r2SCAN meta-GGA predicts that Ni3PaS4 in Pm-3n has an E_f of -0.96 eV/atom.

Experiment gives GeTe (R3m) a formation enthalpy of -49.6 kJ/mol (at 298 K). DFT (PBE) gives rock-salt GeTe an E_f of -0.07 eV/atom.

r²SCAN+rVV10 predicts that Na2VSe2 in P-3m1 has an E_f of -1.01 eV/atom.

r2SCAN meta-GGA predicts that tetragonal Sc2Ir in I4/mcm, No. 140 has an E_f of -0.83 eV/atom.

DFT (PBE) gives triclinic LiFeF3 in P-1, No. 2 an E_f of -2.32 eV/atom.

r²SCANh predicts that half-Heusler LiMgSb in F-43m has an E_f of -0.73 eV/atom.

r²SCAN+rVV10 gives triclinic CsC8P in P-1, No. 2 an E_f of -0.04 eV/atom.

In experiments on HBO2 (orthorhombic, HBO2-III, Pnma), the formation enthalpy is -789 kJ/mol (298.15 K). r²SCAN+rVV10 gives orthorhombic HBO2 in Pna21, No. 33 an E_f of -2.02 eV/atom.

DFT (PBE) predicts that tetragonal Np2Rh2Sn in P4/mbm, No. 127 has an E_f of -0.36 eV/atom.

r²SCAN+rVV10 gives K2AgBS3 in P-1 an E_f of -0.91 eV/atom.

DFT (PBE) gives cubic UNiSn in F-43m, No. 216 an E_f of -0.18 eV/atom.

HSE06 hybrid DFT predicts that monoclinic Pb2Cl3F in Cc, No. 9 has an E_f of -1.50 eV/atom.

DFT (PBE) gives cubic Ti2NbGa in F-43m, No. 216 an E_f of -0.11 eV/atom.

When VF4 (P21/c) is measured, the formation enthalpy is -1343 kJ/mol (298 K). r²SCAN+U+rVV10 predicts that VF4 in Cmme has an E_f of -2.94 eV/atom.

r2SCAN meta-GGA gives tetragonal Mg5Ir2Pt in I4/mcm, No. 140 an E_f of -0.41 eV/atom.

As measured, Cs2MoO4 (Pnma) has a formation enthalpy of -1515 kJ/mol (powder, 298.15 K, solution calorimetry in CsOH solution). DFT (PBE) gives trigonal Cs2MoO4 in P-3m1, No. 164 an E_f of -2.13 eV/atom.

As measured, MnF4 (phase not stated) has a formation enthalpy of -1108 kJ/mol (298 K). r2SCAN meta-GGA predicts that alpha-MnF4 has an E_f of -2.57 eV/atom.

r2SCAN meta-GGA predicts that tetragonal LiFePt2 in P4/mmm, No. 123 has an E_f of -0.50 eV/atom.

r2SCAN meta-GGA predicts that orthorhombic Mg4VO5 in Immm, No. 71 has an E_f of -2.82 eV/atom.

r2SCAN meta-GGA gives ZnReCl6 in Fm-3m an E_f of -0.81 eV/atom.

r2SCAN meta-GGA gives Pr4N2Se3 in C2/c an E_f of -1.98 eV/atom.

DFT (PBE) predicts that tetragonal CsVS2 in I-42d, No. 122 has an E_f of -1.02 eV/atom.

r2SCAN meta-GGA predicts that Ca3MnN3 in Cmcm has an E_f of -1.04 eV/atom.

DFT (PBE) gives tetragonal LiMn2F6 in P42/mnm, No. 136 an E_f of -2.53 eV/atom.